DFT results

| compound | symmetry | case | functional | remark | result | experiment |
|---|---|---|---|---|---|---|
| MgSnN₂ | #187 | - | DFT-PBEsol | doubtful | density of states within about 0.2 eV of the Fermi level 0.050 states/eV per atom | - |
| Au | Fm-3m | - | DFT-PBE | - | density of states within about 0.2 eV of the Fermi level 0.292 states/eV per atom; mean Fermi velocity 13.23 10⁵ m/s; shear modulus (Hill average) 18.32 GPa; Young's modulus (Hill average) 52.67 GPa; elastic constant C11 154.8 GPa; elastic constant C12 133.4 GPa | shear modulus 28 GPa (fcc, 293 K), Young's modulus 79 GPa, C11 190 GPa, C12 157 GPa (fcc) |
| PbSnPAs | #160 | keeping the PbSnPSb lattice | PBE+D3(BJ) | - | calculated smallest direct gap 0.331 eV | - |
| ScGaAlN3 | P3m1 | - | PET-MAD-S 1.6 (machine-learned potential) | - | elastic constant C44 124.2 GPa | - |
| Sm3Fe6Ge2 | Im-3m | - | DFT-PBE | - | energy of formation -0.2 eV per atom | - |
| B1 AlN | - | - | GW (G₀W₀@PBE) | - | calculated smallest direct gap 7.164 eV | AlN (F-43m): smallest direct gap 5.93 eV (film, spectroscopic ellipsometry) |
| BaHfFe₂Si₂ | #99 | - | SevenNet-0 (machine-learned potential) | - | lowest optical phonon at the zone centre (negative if imaginary) 68.67 cm⁻¹ | - |
| GeSi₃ | #26 | shear strain of +2.25% between the [001] and [100] directions | DFT-PBEsol | doubtful: the gap is so narrow that the bands may be crossed or inverted | calculated band gap 0.1 eV | - |
| NaYF₄ | #166 | - | DFT (LDA) | - | bulk modulus 66 GPa | - |
| WSiGe | P3212 | +1.5% uniaxial strain along [0001], other dimensions held | DFT (r2SCAN) | - | mean distance to the nearest neighbour 2.635 Å; shortest distance from W to its first shell of neighbours 2.637 Å; longest distance from W to its first shell of neighbours 2.744 Å | - |
| InAlN2 | Pmc21 | - | HSE06@PBE | - | calculated smallest direct gap 2.517 eV | Al0.5In0.5N (alloy, wurtzite, P63mc): optical gap 2.56 eV (film, sputtered on sapphire, degenerate n-type 10^20-10^21 cm-3, Burstein-Moss shifted) |
| BaIn₄ | #139 | - | r2SCAN+D4 | - | volume 30 Å³ per atom | - |
| SiO₂ | #5 | -3% axial strain along [010] at fixed cross-section | PBE0 | - | calculated band gap 8.4 eV | unstrained SiO2 (amorphous): band gap 8.8 eV (photoconductivity threshold taken as the gap) |
| ZrTiN₂Br₂ | #25 | - | PBE+D3(BJ) | doubtful | hole mass (harmonic mean over directions) 0.506 m_e | - |
| Ca₃PSb | #25 | - | r2SCAN+D3(BJ) | - | calculated smallest direct gap 0.787 eV | - |
| Nb₅MoC₃B₃ | #156 | - | DFT (r2SCAN) | - | density of states within about 0.4 eV of the Fermi level 0.421 states/eV per atom | - |
| B₄N₃Sb | #187 | - | PET-MAD-S 1.6+D3(BJ) (machine-learned potential) | doubtful: it relaxed to a cell whose proportions differ from the given one's by over 8% | volume 14 Å³ per atom | - |
| Al5Co2MnPtNi | Pm | - | DFT (r2SCAN) | - | net moment 0.3 μB per atom | - |
| In3PSb2 | Imm2 | -1.5% uniaxial strain along [100] | revPBE+D3 | - | energy relative to the unstrained cell 1.337 meV/atom; uniaxial stress, positive in tension -0.960 GPa | - |
| Sc₂AlGaO₆ | #146 | - | MACE-MPA-0 (machine-learned potential) | - | volume 11 Å³ per atom | - |
| MnFePd₆ | #123 | keeping the MnFeNi₆ lattice | DFT-PBEsol | - | net moment 1.0 μB per atom | - |
| In₄Ga₂P₃As₃ | #8 | -1.5% [001] uniaxial strain | DFT-PBE | - | calculated band gap 0.3 eV | - |
| InB₅As₆ | #8 | - | WC | - | calculated smallest direct gap 0.942 eV | - |
| SiGe | #8 | - | DFT (r2SCAN) | - | lowest optical phonon at the zone centre (negative if imaginary) 97.22 cm⁻¹ | - |
| ZnCd | #227 | - | PBE+SOC | - | density of states within about 0.2 eV of the Fermi level 0.364 states/eV per atom; mean Fermi velocity 15.34 10⁵ m/s | - |
| ZrTaSi₂ | #25 | - | DFT-PBE | - | density of states within about 0.2 eV of the Fermi level 0.533 states/eV per atom; mean Fermi velocity 5.701 10⁵ m/s | - |
| RuPt₂NiSi₂ | #166 | under an applied pressure of 20 GPa | DFT (LDA) | - | density of states within about 0.2 eV of the Fermi level 0.787 states/eV per atom | - |
| zinc-blende SiC | - | - | PBE+D3(BJ) | - | calculated smallest direct gap 4.541 eV | smallest direct gap 5.8 eV (3C, X5v-X1c critical point transition, assigned with band calculation, reflectivity) |
| Au2PbPSb | Amm2 | on the lattice of Au2GePSb | DFT-PBEsol | - | mean distance to the nearest neighbour 2.413 Å; mean distance from the Pb site to its first shell of neighbours 2.911 Å | - |
| ScInGa₂Al₂N₆ | #8 | +1% biaxial strain parallel to (100), zero out-of-plane strain | DFT (LDA) | - | calculated band gap 1.9 eV | - |
| Ba₂AlNbSe₆ | #123 | - | PET-OMat-S (machine-learned potential) | - | shear modulus (Hill average) 27.69 GPa; Young's modulus (Hill average) 71.20 GPa; elastic constant C11 105.4 GPa; elastic constant C12 33.15 GPa; elastic constant C13 35.86 GPa; elastic constant C33 80.98 GPa | - |
| Si₅C₄Ge | #44 | - | PET-OMat-S (machine-learned potential) | - | lowest optical phonon at the zone centre (negative if imaginary) 127.2 cm⁻¹ | - |